Simulation summary

* wurtzite cadmium selenide (P63mc), uniaxial ε_[11-20] = +3%, ε_⊥ = 0: LDA (remark: without LO-TO splitting) highest zone-center phonon 184 cm⁻¹
* BiSbSeTe2, sheet: HSEsol electron affinity 4.6 eV
* ZnCd3S3Se (R3m): Stillinger-Weber (force field) lowest optical phonon at the zone centre (negative if imaginary) 119.8 cm⁻¹
* 3C-silicon carbide, uniaxial [110] strain of -0.75%: PBEsol hole mass (harmonic mean over directions) 0.494 m_e, energy relative to the unstrained cell 0.894 meV/atom, uniaxial stress, positive in tension -3.499 GPa; vs measured: unstrained SiC (3C, F-43m): hole mass 0.45 m_e
* cubic silver oxide (Pn-3m), -0.5% (001) biaxial strain: PBE+D3(BJ) (remark: doubtful: the gap is so narrow that the bands may be crossed or inverted) computed smallest direct gap 0.039 eV; vs measured: unstrained Ag2O (Pn-3m): band gap 1.2 eV (300 K)
* ordered Ga0.625Al0.375Se (P3m1): PET-OMAD-S+D3(BJ) (machine-learned potential) shear modulus (Hill average) 22.60 GPa, Young's modulus (Hill average) 56.72 GPa, elastic constant C11 98.10 GPa, elastic constant C12 28.88 GPa, elastic constant C13 14.32 GPa, elastic constant C33 54.70 GPa
* tantalum dioxide (Pa-3): PBEsol volume 11 Å³ per atom; vs measured: TaO2 (I41/a): volume 11.31 Å³/atom (diffraction)
* Mg3Zn5O8 (P3m1): PBEsol computed smallest direct gap 1.093 eV
* Ge3Si (P-4m2), -1% biaxial strain in the (100) plane: GFN1-xTB (tight binding) lowest optical phonon at the zone centre (negative if imaginary) 65.46 cm⁻¹
* SbCoS3 (P4mm): MACE-MPA-0 (machine-learned potential) (remark: doubtful: it includes the strain energy of another functional's geometry) formation energy -0.1 eV per atom
* AlGa2Sb2As (P3m1): PBEsol formation energy -0.2 eV per atom
* t-hafnium oxide, +1.5% biaxial strain in (001), no Poisson relaxation: HSE06@PBE computed band gap 6.3 eV; vs measured: unstrained HfO2 (amorphous): band gap 5.7 eV (electron energy loss spectroscopy)
* corundum-type rhodium(III) oxide, +1.6% (0001) biaxial strain: HSE06@PBE computed smallest direct gap 2.044 eV; vs measured: unstrained Rh2O3 (III, Pbca): band gap 1.2 eV
* CuGaPCl (I212121): GLLB-SC computed smallest direct gap 2.234 eV
* SnCaSe2Te, nanosheet: rev-vdW-DF2 (remark: doubtful) work function 5.6 eV
* ordered Ta0.5Nb0.5N (Pmmn): PET-MAD-S 1.6 (machine-learned potential) volume 11 Å³ per atom